Compound  Symmetry  Case  Functional  Remark  Result  observed
PtSSe  -  2D form  HSE03  doubtful  IP 6.12 eV  -
Pb6HgZnS8  P2/m, no. 10  -  HSE06@PBE  -  computed smallest direct gap 1.546 eV  -
SrAl2ZrO6  R32  -  PBEsol  -  V/N 10.2 A^3/atom  -
SnTiO2Se  Pmm2, no. 25  at a pressure of 20 GPa  LAK  -  computed bandgap energy 0.00 eV  -
MgSn2CdS4  Cmmm, no. 65  at a pressure of 2 GPa  PW91  -  density of states within about 0.2 eV of the Fermi energy 0.148 states/eV per atom  -
magnesium orthogermanate  P-3m1, no. 164  (0001) in-plane biaxial strain of +1%  PBEsol  -  computed smallest direct gap 3.250 eV  Mg2GeO4 (spinel, Fd-3m): optical gap 5.1 eV (film, spectroscopic ellipsometry)
ordered Cd0.5Zn0.5O  P3m1, no. 156  (0001) in-plane biaxial strain of +1%  PET-OMat-S (machine-learned potential)  without LO-TO splitting  highest phonon wavenumber at q = 0 (without LO–TO splitting) 501 cm^-1  -
TaNb2V2N5  R3m, no. 160  at a pressure of 4 GPa  PBEsol  -  density of states within about 0.2 eV of the Fermi energy 0.630 states/eV per atom  -
Pb2HfTiO6  P4mm, no. 99  -  AM05  doubtful: it includes the strain energy of another functional's geometry  ΔEf -2.50 eV per atom  -
hexagonal PtPb  -  -  PBE  -  average nearest-neighbor distance ⟨dNN⟩ 2.833 angstrom; lattice constant a 4.393 angstrom; c 5.551 angstrom; average distance from the Pb site to its 6 nearest neighbors 2.891 angstrom  a = 4.26, c = 5.47 Å (B8_1)
Ti3MoSi4  Pmmm  -  LDA  -  computed bandgap energy 0.00 eV  -
B2 TiRu  Pm-3m, no. 221  at a pressure of 4.5 GPa  PBE  -  V/N 14.3 A^3/atom  TiRu (Pm-3m) at ambient pressure: volume 14.47 Å³/atom (diffraction)
V6PtPd  P4/mmm, no. 123  -  WC  -  density of states within about 0.2 eV of the Fermi energy 1.279 states/eV per atom  -
rock-salt scandium monoarsenide  -  -  r²SCAN  -  ΔEf -1.61 eV per atom  formation enthalpy -1.39 eV/atom (298 K, thermochemical tables)
WTe2  -  sheet, +3% uniaxial strain in its plane, at right angles to a shortest lattice vector, other dimensions held  PBEsol  -  density of states within about 0.2 eV of the Fermi energy 0.201 states/eV per atom; strain energy Es 11.82 meV atom⁻¹; uniaxial stress (tension positive) 3.442 N/m  -
In5GaN6  P3m1, no. 156  -  PBEsol  -  lattice constant a 3.477 angstrom; c 16.95 angstrom; ρ 6.807 g/cm^3; average nearest-neighbor distance ⟨dNN⟩ 2.099 angstrom  -